When Ti3NbRu [R3m] is calculated with DFT (LDA), the volume is 15.1 Å^3/atom.
We ran DFT-r2SCAN on RbLiCu2Br4 [I222] (remark: without LO-TO splitting) and found that its highest Γ-point phonon frequency is 304 1/cm.
We ran DFT-r2SCAN on ZnCdSi2P3As [P1] (remark: doubtful) and found that its average electron effective mass is 0.43 mₑ.
We ran DFT-PBEsol on Cs3KAu2AsP [Pm] (-1% biaxial strain in the (001) plane) and found that its theoretical band-gap energy is 0.70 eV.
We ran PET-OMAD-S (machine-learned potential) on ordered SrS0.75Se0.25 [Pm-3m] and found that its minimum optical phonon frequency ω_min at the Γ point (imaginary modes negative) is 73.09 1/cm.
When Ti4WZn3 [P4/mmm] is calculated with DFT-PBEsol, the formation energy is -0.18 eV atom⁻¹.
We ran optB86b-vdW on V2MoIr [Fm-3m] (remark: without LO-TO splitting) and found that its highest Γ-point phonon frequency is 223 1/cm.
Measurements on Co2Si (Pnma) find a volume of 10.89 Å³/atom (diffraction). When dicobalt silicide [Fm-3m] is calculated with TM, the volume is 11.8 Å^3/atom.
We ran PET-MAD-S 1.6 (machine-learned potential) on ZrNb2Si6 [C222] and found that its formation energy is -0.52 eV atom⁻¹.
When YCu2Ag2Zn2 [Imm2] is calculated with AM05, the mean density of states in a window of roughly ±0.4 eV centred on EF is 0.427 states/eV per atom.
We ran EAM (force field) on Au3Ag [Pmm2] and found that its volume is 16.9 Å^3/atom.
We ran DFT (LDA) on BeSiSb2 [I-42d] and found that its hole conductivity effective mass (directional harmonic mean) is 0.174 mₑ, its G_VRH is 43.55 GPa, its E_VRH is 107.1 GPa, its elastic constant C11 is 108.5 GPa and its elastic constant C12 is 45.70 GPa.
When ordered Ta0.5Nb0.5Ru3 [P4/mmm] is calculated with r²SCAN+SOC, the volume is 14.5 Å^3/atom.
We ran DFT-PBEsol on Y3Ru2Cu [P4/mmm] (remark: doubtful) and found that its intraband plasma energy for polarisation parallel to the basal plane is 4.129 eV.
When AgCuAl2S2Te2 [C2] is calculated with DFT-PBEsol (remark: without LO-TO splitting), the highest Γ-point phonon frequency is 394 1/cm.
When Ti4RuPd [P4/mmm] (-1% biaxial strain in the (001) plane) is calculated with DFT-PBEsol, the minimum optical phonon frequency ω_min at the Γ point (imaginary modes negative) is 105.8 1/cm.
When TiV2Cu [F-43m] is calculated with DFT-r2SCAN, the electron-phonon coupling strength λ is 0.481 and the conduction-electron mean free path at 300 K is 2.512 nm.
We ran DFT-r2SCAN on WNi3Pt [Cm] and found that its volume is 12.4 Å^3/atom.
When BaGa2Te4 [Cccm] is calculated with DFT-PBEsol, the average electron effective mass is 0.22 mₑ.
When FeNi5 [Cmmm] is calculated with DFT-PBEsol, the net spin moment is 0.98 μB per atom.
We ran DFT-HSE06 on CuAlSnSe4 [I-4] and found that its volume is 25.4 Å^3/atom.
When Y6N3S2O [C2/m] (fixed Sc6N3S2O cell) is calculated with DFT-r2SCAN (remark: without LO-TO splitting), the highest Γ-point phonon frequency is 600 1/cm.
We ran mTASK on SrCaYAgSe4 [P2/m] (-0.8% isotropic strain within the (001) plane) and found that its theoretical minimum direct band gap is 2.685 eV.
We ran HSE06+D3(BJ) on Zn6Te5S [Cm] and found that its theoretical band-gap energy is 1.59 eV.